In experiments on CdIn2S4 (Fd-3m), the volume is 22.48 Å³/atom (diffraction). Within r2SCAN, CdIn2S4 (Fd-3m) is found to have a mean atomic volume of 23.2 Å3/atom.